{"compound": "high-pressure orthorhombic iron tetraphosphide", "method": "BLYP", "E_f [eV atom⁻¹]": -0.22}
{"compound": "Bi2WO6", "space_group": "Aea2", "system": "+1% biaxial strain in the (100) plane", "method": "MACE-MPA-0 (machine-learned potential)", "cell volume per atom [Å³ per atom]": 14.8, "experiment": "unstrained Bi2WO6 (Pca21): volume 13.55 Å³/atom (diffraction)"}
{"compound": "C18H10Cl2O2S2", "space_group": "P-1, no. 2", "system": "1 GPa", "method": "r²SCAN+D4", "computed minimum direct band gap [eV]": 1.380, "experiment": "C18H10Cl2O2S2 (P-1) at ambient pressure: optical gap 2.08 eV (295 K, optical spectroscopy)"}
{"compound": "Nb4TiC5", "space_group": "R-3m, no. 166", "method": "PET-OMat-S (machine-learned potential)", "cell volume per atom [Å³ per atom]": 11.2}
{"compound": "CoCu4Ag4", "space_group": "I4/mmm, no. 139", "method": "HISS", "remark": "not the ground state", "net magnetic moment μ [Bohr magnetons per atom]": 0.22}
{"compound": "FeV3P4", "space_group": "Pm, no. 6", "method": "PET-OMat-S (machine-learned potential)", "incompressibility [GPa]": 160}
{"compound": "TaTi5Co2", "space_group": "P-4m2, no. 115", "method": "DFT-PBEsol", "mass density [g/cm^3]": 7.700, "nearest-neighbor distance averaged over all atoms [Å]": 2.504, "lattice parameter along the a axis [Å]": 4.841, "unit-cell parameter c [Å]": 4.952, "avg. NN distance at the Co site (12 neighbors) [Å]": 2.727}
{"compound": "TiSTe", "space_group": "P3m1, no. 156", "system": "+3.6% (0001) biaxial strain", "method": "DFT (LDA)", "density of states N(E) averaged over approximately E_F ± 0.2 eV [states/eV per atom]": 0.511}
{"compound": "MnFeNi4Ga2", "space_group": "P4/mmm, no. 123", "method": "DFT (LDA)", "incompressibility [GPa]": 209}
{"compound": "Co2PtPd", "space_group": "P4/nmm, no. 129", "method": "HISS", "density of states N(E) averaged over approximately E_F ± 0.2 eV [states/eV per atom]": 0.285, "degree of spin polarisation around E_F [%]": -29.51, "maximum atom-resolved spin moment [μB]": 2.435}
{"compound": "Ba2FeNbO6", "space_group": "Fm-3m", "method": "DFT (r2SCAN)", "mass density [g/cm^3]": 6.459, "nearest-neighbor distance averaged over all atoms [Å]": 2.180, "lattice parameter along the a axis [Å]": 8.114, "closest interatomic contact involving iron [Å]": 2.055}
{"compound": "Li2Ba2AsBi", "space_group": "Amm2", "method": "hybrid DFT (HSE06)", "E_f [eV atom⁻¹]": -1.05}
{"compound": "CdI2-type SiS2", "space_group": "P-3m1", "method": "PET-OMat-S+D3(BJ) (machine-learned potential)", "E_f [eV atom⁻¹]": -0.72, "experiment": "SiS2 (Ibam): formation enthalpy -250 kJ/mol (298 K, thermochemical tables)"}
{"compound": "NbPtAl", "space_group": "P-62m, no. 189", "system": "lattice fixed to that of NbPtIn", "method": "DFT (r2SCAN)", "density of states N(E) averaged over approximately E_F ± 0.2 eV [states/eV per atom]": 0.752}
{"compound": "Mg2SnGe2O8", "space_group": "C2/m, no. 12", "method": "DFT-PBEsol", "CBM effective mass [m_0]": 0.31}
{"compound": "Nb2SSeTe2", "space_group": "P3m1, no. 156", "system": "P3m1 site ordering, fraction of unlike pairs = 20%", "method": "rVV10", "cell volume per atom [Å³ per atom]": 24.9}
{"compound": "Ge7Si6C", "space_group": "R3m", "system": "at 12 GPa", "method": "DFT-PBEsol", "computed bandgap [eV]": 0.00}
{"compound": "gallium trichloride", "space_group": "P-1, no. 2", "system": "8 GPa", "method": "r²SCAN+D3(BJ)", "photon energy at which the absorption coefficient reaches 10 μm⁻¹ [eV]": 4.965, "optical reflectance for 589 nm light [%]": 12.04, "refractive index at 589 nm": 2.062, "extinction coefficient k at 589 nm": 0.000, "refractive index at 193 nm": 2.394, "extinction coefficient k at 193 nm": 0.483}
{"compound": "MgLa2Cu3Al4", "space_group": "P-4m2, no. 115", "method": "PET-OMAD-S (machine-learned potential)", "remark": "doubtful: it relaxed to a cell whose proportions differ from the given one's by over 8%", "elastic stiffness c44 [GPa]": 32.71, "ν_H": 0.361, "longitudinal acoustic velocity (polycrystalline average) [km/s]": 4.414, "transverse elastic wave velocity in the polycrystal [km/s]": 2.061, "Θ_D (elastic) [K]": 258.0}
{"compound": "Mg2SiSe4", "space_group": "P-3m1, no. 164", "method": "DFT-PBEsol", "elastic stiffness c13 [GPa]": 26.43, "elastic stiffness c33 [GPa]": 118.6, "elastic stiffness c44 [GPa]": 21.77, "median photon energy of the optical transitions [eV]": 5.521, "ν_H": 0.301, "longitudinal acoustic velocity (polycrystalline average) [km/s]": 4.290}
{"compound": "Mn3Fe2IrSi6", "space_group": "C2/m, no. 12", "method": "DFT-PBEsol", "remark": "doubtful", "ν_H": 0.318, "longitudinal acoustic velocity (polycrystalline average) [km/s]": 6.955}
{"compound": "Sc2O3", "space_group": "R-3c", "method": "hybrid DFT (HSE06)", "computed minimum direct band gap [eV]": 6.215, "experiment": "Sc2O3 (cubic, Ia-3): band gap 6.0 eV"}
{"compound": "Pb2Cr3As2O2", "space_group": "I-4m2, no. 119", "method": "PBEsol+DMFT", "largest long-lived d-shell local moment in the paramagnetic state [μB]": 3.681, "max. d-shell μ_inst [μB]": 3.783}
{"compound": "TaNb3As4Se4", "space_group": "C2, no. 5", "system": "5 GPa", "method": "DFT (r2SCAN)", "longest center-to-vertex distance in the Nb coordination polyhedron [Å]": 2.971, "relative change in volume ΔV/V_0 [%]": -3.821}